We ran DFT (LDA) on 1T-VS2 (under an applied pressure of 1.5 GPa) and found that its atomic volume is 15.2 Å3/atom.

When Mn3Co2PtNi2 (Fmm2, #42) (+1.2% (001) biaxial strain) is calculated with DFT (r2SCAN) (remark: doubtful: it relaxed to a cell whose proportions differ from the given one's by over 8%), the atomic volume is 12.7 Å3/atom.

We ran DFT (r2SCAN) on μ-Nb6Co7 (R-3m) and found that its atomic volume is 13.9 Å3/atom.

We ran DFT (r2SCAN) on ScIrCoSn (F-43m, #216) and found that its atomic volume is 16.1 Å3/atom.

We ran PET-OMat-S (machine-learned potential) on Hf3Rh4Ni (P4/mmm, #123) and found that its atomic volume is 16.2 Å3/atom.

We ran DFT (r2SCAN) on IrRu5 (Cmmm, #65) (-2% (001) biaxial strain) and found that its atomic volume is 13.4 Å3/atom.

We ran DFT (PBEsol) on InMnVF6 (P312) and found that its atomic volume is 16.5 Å3/atom.

When Hf5Pb (Cmmm, #65) is calculated with DFT (r2SCAN), the atomic volume is 22.4 Å3/atom.

We ran DFT (PBEsol) on CdAuF5 (P-1) (-2.25% biaxial strain in the (001) plane) and found that its atomic volume is 16.1 Å3/atom.

We ran DFT (r2SCAN) on Mg3Y3PtCu2 (P-62m) and found that its atomic volume is 21.4 Å3/atom.

When HfTiP (P-62m) is calculated with DFT (PBEsol), the atomic volume is 15.7 Å3/atom.

When β-MoGe2 (I4/mmm) is calculated with PET-OMAD-S (machine-learned potential), the atomic volume is 14.8 Å3/atom. In experiments on MoGe2 (Pnma), the volume is 15.65 Å³/atom (diffraction).

When C20H17ClN2O4 (P1, #1) is calculated with PET-OMat-S+D3(BJ) (machine-learned potential), the atomic volume is 9.8 Å3/atom. Experiment gives it a volume of 10.29 Å³/atom (296 K, diffraction).

When Zr5Cu2Zn (I4/mmm, #139) is calculated with DFT (PBEsol), the atomic volume is 18.2 Å3/atom.

We ran DFT (PBEsol) on Sc8ZrP6 (R-3, #148) (under an applied pressure of 1.5 GPa) and found that its atomic volume is 19.4 Å3/atom.

When SnGeSi (P-3m1, #164) is calculated with HISS, the atomic volume is 25.2 Å3/atom.

When Mg2Ir2Ga3 (C2/m, #12) (-2.4% (001) biaxial strain) is calculated with PET-OMat-S (machine-learned potential), the atomic volume is 17.0 Å3/atom.

We ran r2SCAN+D3(BJ) on WMoS4 (Cm) and found that its atomic volume is 17.9 Å3/atom.

We ran hybrid DFT (HSE06) on rock-salt YN and found that its atomic volume is 14.5 Å3/atom. In experiments on YN (Fm-3m), the volume is 14.65 Å³/atom (diffraction).

When SrCa4MgO6 (C2/m) is calculated with hybrid DFT (HSE06), the atomic volume is 13.7 Å3/atom.

We ran hybrid DFT (HSE06) on TlCu3Se2 (C2/m, #12) (+1.5% (001) biaxial strain) and found that its atomic volume is 20.5 Å3/atom.

We ran r2SCAN+rVV10 on ordered CrBr3.5Cl0.5 (Cm, #8) and found that its atomic volume is 27.5 Å3/atom.

When CdZnSSe (P63mc) (+2% biaxial strain in the (10-10) plane) is calculated with DFT (PBEsol), the atomic volume is 23.9 Å3/atom.

We ran DFT (PBEsol) on PbMgSeTe (Pmn21) and found that its atomic volume is 29.4 Å3/atom.

When ordered Zr0.5Ti0.5S2 (P2/m, #10) (-3% (100) biaxial strain) is calculated with MACE-MPA-0+D3(BJ) (machine-learned potential), the atomic volume is 20.0 Å3/atom.

We ran DFT (PBEsol) on HfSn7B4N4 (Cm, #8) and found that its atomic volume is 16.2 Å3/atom.

We ran OFR2 on MnPt3 (P63/mmc, #194) and found that its atomic volume is 14.8 Å3/atom. Measurements on MnPt3 (Pm-3m) find a volume of 14.80 Å³/atom (diffraction).

We ran DFT (r2SCAN) on VO2(R) (+3% uniaxial strain parallel to [110]) and found that its atomic volume is 10.0 Å3/atom. Measurements on unstrained VO2 (P42/mnm) find a volume of 9.77 Å³/atom (diffraction).

We ran DFT (r2SCAN) on Y2Pt4ZnGa3 (P-4m2) (-2.4% uniaxial strain along [110]) and found that its atomic volume is 18.1 Å3/atom.

We ran MACE-MPA-0 (machine-learned potential) on Ge3SeTe2 (Pmmn, #59) (+2% (100) biaxial strain) and found that its atomic volume is 26.8 Å3/atom.

We ran DFT (PBEsol) on Pb4Fe3O8F (P4/mmm) (at 3 GPa) (remark: doubtful) and found that its atomic volume is 13.1 Å3/atom.

We ran SevenNet-l3i5+D3(BJ) (machine-learned potential) on BaAl2ZrO6 (R32, #155) and found that its atomic volume is 10.9 Å3/atom.